When C1 Co2 La2 Si2 [C2/m] is calculated with r2SCAN meta-GGA, the average volume per atom is 17.6 Å3/atom.
When C1 Cr6 Se2 [C2/m] is calculated with DFT (PBEsol), the average volume per atom is 11.8 Å3/atom.
We ran BEEF-vdW on C2 V2 Zr1 [R-3m] and found that its average volume per atom is 11.9 Å3/atom.
When Ca1 Mg1 Mn4 O10 [Amm2] is calculated with r2SCAN meta-GGA (remark: not the ground state), the average volume per atom is 12.9 Å3/atom.
We ran r2SCAN meta-GGA on Ag1 S4 Sn1 Ti1 [Imma] (uniaxial strain ∥ [001]: -2%) and found that its average volume per atom is 21.2 Å3/atom.
We ran DFT (PBEsol) on C1 Si1 Zr2 [P63/mmc] and found that its average volume per atom is 15.8 Å3/atom.
We ran DFT-LDA on Ge6 Mo1 Ti2 [C222] (+1% (001) biaxial strain) and found that its average volume per atom is 15.1 Å3/atom.
When Cd1 In1 Pt1 [P4/nmm] is calculated with PET-OMat-S (machine-learned potential), the average volume per atom is 22.6 Å3/atom.
We ran r2SCAN meta-GGA on Ba1 I1 La1 O6 [P312] and found that its average volume per atom is 17.8 Å3/atom.
When Co5 Mo2 Rh1 [Amm2] is calculated with r2SCAN meta-GGA, the average volume per atom is 11.9 Å3/atom.
We ran r2SCAN meta-GGA on Sc2TeSe [Cm] and found that its average volume per atom is 23.2 Å3/atom.
We ran DFT (PBEsol) on C2 Ge13 Si1 [Cm] and found that its average volume per atom is 19.4 Å3/atom.
Experiment gives Gd3Ga5O12 (Ia-3d) a volume of 11.87 Å³/atom (diffraction). When GGG (Gd3Ga5O12) is calculated with DFT (PBEsol), the average volume per atom is 11.8 Å3/atom.
We ran SevenNet-0 (machine-learned potential) on Mg4 Rb1 Sb3 [P4/mmm] and found that its average volume per atom is 32.1 Å3/atom.
When Pb3 S6 Sn1 Zn2 [P3m1] is calculated with PET-OMAD-S (machine-learned potential), the average volume per atom is 21.6 Å3/atom.
When PdAg6 [R-3m] is calculated with DFT (PBEsol), the average volume per atom is 16.4 Å3/atom.
We ran r²SCAN+D3(BJ) on Nb2 Pt1 S8 Ti1 [P3m1] (at 1.5 gigapascals) and found that its average volume per atom is 18.6 Å3/atom.
Measurements on O3 Pb1 Si1 (P2/c) find a volume of 14.79 Å³/atom (diffraction). We ran PET-MAD-S 1.6+D3(BJ) (machine-learned potential) on O3 Pb1 Si1 [Amm2] and found that its average volume per atom is 12.6 Å3/atom.
We ran r2SCAN meta-GGA on MnSnGe [I4mm] and found that its average volume per atom is 19.2 Å3/atom.
When In1 N1 Zr3 [Pm-3m] (uniaxial strain ∥ [001]: -1%) is calculated with BEEF-vdW, the average volume per atom is 18.6 Å3/atom.
When Hf1 S2 Se2 Sn2 Te2 [C2/m] is calculated with rev-vdW-DF2, the average volume per atom is 27.6 Å3/atom.
When Ag1 Hg2 Mg4 Rh1 [R-3m] is calculated with r2SCAN meta-GGA, the average volume per atom is 17.9 Å3/atom.
We ran r²SCAN+rVV10 on Hg3 Mn1 Se4 [P-43m] and found that its average volume per atom is 28.1 Å3/atom.
We ran r2SCAN meta-GGA on CdPb4SSe4 [I4/m] and found that its average volume per atom is 27.7 Å3/atom.
When Au1 Bi4 Pd5 [Immm] is calculated with BEEF-vdW, the average volume per atom is 22.5 Å3/atom.
When B1 Fe2 Ni1 [I-4] (uniaxial strain ∥ [001]: +0.5%) is calculated with r2SCAN meta-GGA, the average volume per atom is 9.7 Å3/atom.
We ran r²SCAN+SOC on Ir8Li3MgGe4 [I4/mmm] and found that its average volume per atom is 13.3 Å3/atom.
We ran SevenNet-0 (machine-learned potential) on Mg5 Mn1 Pt6 [Immm] (remark: not the ground state) and found that its average volume per atom is 15.7 Å3/atom.
We ran MACE-MPA-0 (machine-learned potential) on B4 Ta3 W1 [Cm] (Imm2 ordering) and found that its average volume per atom is 11.1 Å3/atom.
When Ag4 Co1 [Ibam] is calculated with EAM (force field), the average volume per atom is 16.6 Å3/atom.
When Al1 Co2 Ni1 [Fm-3m] (uniaxial strain ∥ [111]: -1.6%) is calculated with DFT (PBEsol), the average volume per atom is 10.8 Å3/atom.
We ran DFT (PBEsol) on Ac1 Fe1 H6 Na1 [P3m1] and found that its average volume per atom is 10.1 Å3/atom.